DFT results

compound & space group & system & method & remark & result & measured \\
\hline
hexagonal SrMgZn & P-6m2 & substitutional Cd on the Zn site, 1 in every 12 substituted & r2SCAN & - & cell length a 4.862 Å; unit-cell parameter c 4.324 Å; ⟨d$_{NN}$⟩ (dopant site, 3-fold coordination) 2.881 Å; atomic volume change ΔΩ/Ω$_{0}$ 0.680 % & - \\
MgV4GaC2 & P-6m2 & - & r2SCAN & - & cell length a 2.935 Å; unit-cell parameter c 13.39 Å; D$_{calc}$ 5.353 g cm⁻³; mean nearest-neighbour (NN) spacing 2.207 Å; shortest interatomic distance 1.995 Å & - \\
Y5Sn3 & P63/mcm & Lu substituting for Y (15-fold site), 1 in 20 & r2SCAN & - & cell length a 8.946 Å; unit-cell parameter c 6.588 Å; ⟨d$_{NN}$⟩ (dopant site, 15-fold coordination) 3.664 Å; atomic volume change ΔΩ/Ω$_{0}$ -0.366 % & - \\
Zr6TiC7 & C2/m & Hf substituting for Zr (site 1 of 3), 1 in 18 & r2SCAN & - & cell length a 5.712 Å; b lattice parameter 3.298 Å; unit-cell parameter c 18.88 Å; ⟨d$_{NN}$⟩ (dopant site, 6-fold coordination) 2.325 Å; atomic volume change ΔΩ/Ω$_{0}$ -0.218 % & - \\
Sb2Se2Te & R-3m & Al substituting for Sb, 1 in 26 & r²SCAN+D3(BJ) & - & cell length a 4.102 Å; unit-cell parameter c 29.72 Å; ⟨d$_{NN}$⟩ (dopant site, 6-fold coordination) 2.727 Å; atomic volume change ΔΩ/Ω$_{0}$ -0.272 % & - \\
tetragonal ordered CaNi$_{2}$P$_{0.5}$As$_{1.5}$ & P-4m2 & substitutional Se on the P site, 1 in every 4 substituted & r2SCAN & - & cell length a 4.109 Å; unit-cell parameter c 9.429 Å; ⟨d$_{NN}$⟩ (dopant site, 4-fold coordination) 2.429 Å; atomic volume change ΔΩ/Ω$_{0}$ 1.164 % & - \\
yuanjiangite (AuSn) & - & substitutional Ga on the Au site, with 12.5% gallium & r2SCAN & - & cell length a 4.402 Å; unit-cell parameter c 5.514 Å; ⟨d$_{NN}$⟩ (dopant site, 8-fold coordination) 2.862 Å; atomic volume change ΔΩ/Ω$_{0}$ 0.416 % & - \\
cubic MgCu$_{4}$In & F-43m & substitutional Ag on the Cu site, 1 in every 16 substituted & r2SCAN & - & cell length a 7.039 Å; ⟨d$_{NN}$⟩ (dopant site, 6-fold coordination) 2.579 Å; atomic volume change ΔΩ/Ω$_{0}$ 2.252 % & - \\
trigonal K$_{3}$HfTa$_{2}$O$_{9}$ & P-3m1 & substitutional Ru on the Ta site, 1 in every 6 substituted & r2SCAN & - & cell length a 5.702 Å; unit-cell parameter c 6.987 Å; ⟨d$_{NN}$⟩ (dopant site, 6-fold coordination) 1.866 Å; atomic volume change ΔΩ/Ω$_{0}$ -0.912 % & - \\
SrLaNiO4 & Cmcm & Ti substituting for La, 1 in 4 & r2SCAN & - & cell length a 5.368 Å; b lattice parameter 12.39 Å; unit-cell parameter c 5.469 Å; atomic volume change ΔΩ/Ω$_{0}$ 1.161 % & - \\
tetragonal Mg$_{3}$La$_{4}$Y & P4/mmm & - & r2SCAN & - & cell length a 3.959 Å; unit-cell parameter c 16.66 Å; D$_{calc}$ 4.562 g cm⁻³; mean nearest-neighbour (NN) spacing 3.455 Å; shortest interatomic distance 3.416 Å & - \\
Cu2SnTe3 & Cm & - & r2SCAN & - & cell length a 7.485 Å; b lattice parameter 12.98 Å; unit-cell parameter c 4.364 Å & - \\
VRuCoNi & Pmmm & Ag substituting for Ru, 12.5% Ag & r2SCAN & doubtful & cell length a 3.603 Å; b lattice parameter 3.624 Å; unit-cell parameter c 3.686 Å; ⟨d$_{NN}$⟩ (dopant site, 12-fold coordination) 2.620 Å; atomic volume change ΔΩ/Ω$_{0}$ 0.886 % & - \\
L12 Fe$_{3}$Ga & Pm-3m & substitutional Pt on the Fe site, with 4.17% platinum & r2SCAN & - & cell length a 3.660 Å; ⟨d$_{NN}$⟩ (dopant site, 12-fold coordination) 2.631 Å; atomic volume change ΔΩ/Ω$_{0}$ 1.536 % & - \\
monoclinic Pd$_{3}$Pt$_{2}$NiGe$_{3}$ & Pm & substitutional Si on the Pt site (4-fold site), 1 in every 8 substituted & r2SCAN & - & cell length a 6.355 Å; b lattice parameter 3.620 Å; unit-cell parameter c 6.734 Å; atomic volume change ΔΩ/Ω$_{0}$ 0.821 % & - \\
monoclinic Cs$_{2}$Cd$_{2}$OSe$_{2}$ & C2/m & substitutional S on the Se site, 1 in every 8 substituted & r2SCAN & - & cell length a 13.39 Å; b lattice parameter 4.363 Å; unit-cell parameter c 8.266 Å; ⟨d$_{NN}$⟩ (dopant site, 3-fold coordination) 2.622 Å; atomic volume change ΔΩ/Ω$_{0}$ -0.817 % & - \\
hexagonal perovskite Ba$_{5}$Nb$_{4}$O$_{15}$ & - & - & HSE06 & - & cell length a 5.788 Å; unit-cell parameter c 11.81 Å; D$_{calc}$ 6.293 g cm⁻³; mean nearest-neighbour (NN) spacing 2.086 Å; mean bond length at the Ba site for 12-fold coordination 2.911 Å & a = 5.795, c = 11.788 Å (293 K, powder X-ray diffraction) \\
cubic MnNi$_{3}$S$_{4}$ & P-43m & substitutional Se on the S site, 1 in every 16 substituted & r2SCAN & - & cell length a 5.120 Å; ⟨d$_{NN}$⟩ (dopant site, 4-fold coordination) 2.307 Å; atomic volume change ΔΩ/Ω$_{0}$ 0.756 % & - \\
TiNbSi2As2 & P4mm & Mn substituting for Ti, 1 in 4 & r2SCAN & - & cell length a 3.476 Å; unit-cell parameter c 7.851 Å; ⟨d$_{NN}$⟩ (dopant site, 9-fold coordination) 2.638 Å; atomic volume change ΔΩ/Ω$_{0}$ -0.726 % & - \\
tetragonal Pd$_{4}$AuZn$_{5}$ & P4/mmm & - & r2SCAN & - & cell length a 2.898 Å; unit-cell parameter c 17.01 Å & - \\
monoclinic Cu$_{4}$Li$_{3}$ & C2/m & - & r2SCAN & - & cell length a 4.580 Å; b lattice parameter 17.80 Å; unit-cell parameter c 2.488 Å; D$_{calc}$ 5.361 g cm⁻³; mean nearest-neighbour (NN) spacing 2.468 Å; mean bond length at the Li site for 12-fold coordination 2.590 Å & - \\
LuNi & - & (010) film, about 8 Å thick & PBEsol & - & cell length a 5.257 Å; b lattice parameter 6.811 Å; mean nearest-neighbour (NN) spacing 2.531 Å; geometric thickness (center to center of the outermost atoms) 5.894 Å & - \\
chalcopyrite CuGaSe2 & I-42d & Tl substituting for Ga, 1 in 8 & r2SCAN & - & cell length a 5.641 Å; unit-cell parameter c 11.20 Å; ⟨d$_{NN}$⟩ (dopant site, 4-fold coordination) 2.661 Å; atomic volume change ΔΩ/Ω$_{0}$ 2.119 % & - \\
BiSb5S2Te7 & P1 & Sn substituting for Sb (site 2 of 5), 1 in 10 & rVV10 & - & cell length a 4.304 Å; b lattice parameter 10.37 Å; unit-cell parameter c 11.45 Å; ⟨d$_{NN}$⟩ (dopant site, 6-fold coordination) 3.072 Å; atomic volume change ΔΩ/Ω$_{0}$ -0.378 % & - \\